First-principles data

Q: What does vdW-DF2 give for a slab cut parallel to the (100) plane of MgPt2In (t_film ≈ 8 Å, surface ∥ parent {110}_tet, Al replacing the outermost In)?
A: The work function is 4.19 eV.

Q: What does PBEsol give for a neutral B vacancy in YbPt2B (space group P6222) (36-atom cell) (remark: doubtful: the average over energy may be far from the value at the Fermi level itself, and can even change the other way)?
A: The density of states within about 0.4 eV of the Fermi level is 4.139 states/eV per atom.

Q: What does r²SCAN give for strontium gallate (SrGa2O4) (space group Fd-3m, #227)?
A: The electron effective mass is 0.30 m_e.

Q: What does LDA give for a neutral platinum-site vacancy in PtAl4Si (space group R-3m, #166) (24-site supercell)?
A: The density of states within about 0.4 eV of the Fermi level is 0.323 states/eV per atom.

Task: estimate the r²SCAN result for AgAs2(001) (space group P2_1/c, #14) (3.9 Å thick).
Answer: surface energy 0.58 J/m2

Q: What does HSE06 give for a lead substitutional on indium (site 1 of 2) in Sr9In3O2 (space group P-3, #147) (substituted fraction x = 1/9)?
A: The substitution energy is -0.91 eV.

Q: What does EV93 give for CaCu2S2(11-20) (space group P-3m1, #164) (11.5 Å thick)?
A: The ionization potential is 3.53 eV.

Task: estimate the HISS result for a neutral H interstitial in GeSiC (space group P1) (48-atom cell).
Answer: density of states within about 0.4 eV of the Fermi level 0.037 states/eV per atom

Q: What does r2SCAN+D3(BJ) give for a neutral Hf vacancy in ScHf3N4 (space group Pm-3m) (32-atom cell)?
A: The density of states within about 0.4 eV of the Fermi level is 0.220 states/eV per atom.

Q: What does Stillinger-Weber (force field) give for the (010) surface of Zn5SSe2Te2 (space group Cm) (8.2 Å film)?
A: The surface energy is 0.85 J/m2.

Q: What does r²SCAN give for Cs3InF4 (space group R3m, #160)?
A: The bulk modulus is 21 GPa.

Q: What does TPSSh give for neutral hydrogen at an interstitial site in CoTcCl6 (space group P-31m, #162) (24-site supercell)?
A: The largest spin moment on one atom is 2.533 μB.

Task: estimate the r²SCAN result for chalcopyrite lithium aluminum telluride(110) (15.7 Å thick).
Answer: computed smallest direct gap 2.577 eV

Q: What does MS2 give for a phosphorus substitutional on boron in AlB2-type tantalum diboride (space group P6/mmm, #191) (substituted fraction x = 1/16)?
A: The density of states within about 0.4 eV of the Fermi level is 0.345 states/eV per atom.

Task: estimate the r²SCAN result for a hafnium substitutional on zirconium (site 2 of 2) in Zr4GaC2P (space group P-6m2, #187) (with 6.25% hafnium).
Answer: lattice constant a 3.404 Å, lattice constant c 13.07 Å, mean distance from the doped site to its 3 nearest neighbours 2.279 Å and change in volume per atom -0.241 %

Task: estimate the N12-SX result for Al3BP3As(100) (space group Pmm2, #25) (9.2 Å thick).
Answer: computed band gap 0.91 eV

Q: What does HSE06 give for Sr3Ca4(101) (space group I4/mmm, #139) (9.0 Å thick)?
A: The work function is 2.75 eV.

Q: What does LDA give for the (10-10) surface of Ti3MoAl2 (space group P-3m1) (11.6 Å film)?
A: The density of states within about 0.2 eV of the Fermi level is 0.758 states/eV per atom.

Task: estimate the SevenNet-0 (machine-learned potential) result for a neutral strontium-site vacancy in Sr2MgRhO6 (space group I4/m, #87) (30-atom supercell, elemental reference states) (remark: not the ground state).
Answer: formation energy 8.17 eV

Task: estimate the HSE06 result for a neutral Cs vacancy in CsLiI2 (space group Immm) (32-atom cell) (remark: doubtful: the moment doesn't fit the electron count, so bands are partly filled on this k-mesh).
Answer: computed widest gap near the Fermi level 4.425 eV, computed gap between filled and empty levels 0.000 eV, net spin moment of the cell 0.628 μB and largest spin moment on one atom 0.008 μB

Task: estimate the HISS result for Fe substituting for Ni (next to 6 Al, 2 Cu and 6 Ni) in Ni6CuAl5 (space group Immm) (16.7% Fe) (remark: doubtful: it relaxed to a cell whose proportions differ from the given one's by over 8%).
Answer: density of states within about 0.4 eV of the Fermi level 0.234 states/eV per atom, spin polarisation near the Fermi level 6.73 %, net spin moment of the cell 3.367 μB and largest spin moment on one atom 2.678 μB

Q: What does r2SCAN+D3(BJ) give for a neutral yttrium-site vacancy (site 1 of 2) in CaY2ZrP4 (space group P2/m, #10) (32-site supercell)?
A: The density of states within about 0.4 eV of the Fermi level is 0.320 states/eV per atom.

Q: What does TM give for Y2IrGa (space group P4/mmm, #123)?
A: The density of states within about 0.4 eV of the Fermi level is 0.503 states/eV per atom.

Q: What does PBEsol give for LiMnIrO6(11-20) (space group P312, #149) (5.0 Å thick)?
A: The largest spin moment on one atom is 1.299 μB.

Q: What does HISS give for an atomically thin sheet of CrPO5 (space group P4/n, #85) (2L)?
A: The magnetic moment is 0.14 μB/atom.

Task: estimate the PBEsol+D3(BJ) result for a slab cut parallel to the (100) plane of AgBS2 (thickness ≈ 13 Å, indices referred to the ordered cell, Te substituted for the outermost S).
Answer: computed smallest direct gap 1.234 eV

Q: What does mBEEF give for a neutral magnesium antisite on the tin site in Sr2Mg6Sn3 (space group P31m, #157) (33-atom supercell, elemental reference states) (remark: doubtful: it includes the strain energy of another functional's geometry)?
A: The formation energy is 1.70 eV.

Task: estimate the r2SCAN+D3(BJ)-ATM+SOC result for a gallium substitutional on iridium (site 1 of 2) in NbIr (space group Pmma, #51) (substituted fraction x = 1/12) (remark: doubtful: the average over energy may be far from the value at the Fermi level itself, and can even change the other way).
Answer: density of states within about 0.4 eV of the Fermi level 0.790 states/eV per atom

Task: estimate the PBEsol result for a tantalum substitutional on tungsten in sodium tungstate (Na2WO4) (space group I4_1/amd, #141) (substituted fraction x = 1/4).
Answer: net spin moment of the cell 0.999 μB and largest spin moment on one atom 0.184 μB

Q: What does GAM give for a neutral Se vacancy (3-fold site) in Sn2Se3 (space group R-3m) (35-atom cell)?
A: The density of states within about 0.4 eV of the Fermi level is 0.370 states/eV per atom.

Q: What does PET-MAD-S 1.6 (machine-learned potential) give for ScCuGa (space group Pnma)?
A: The volume is 16.4 Å³/atom.

Q: What does r²SCAN give for potassium metathioborate (KBS2) (space group R-3c, #167)?
A: The volume is 24.8 Å³/atom.
Measurements on it find a volume of 24.41 Å³/atom (diffraction).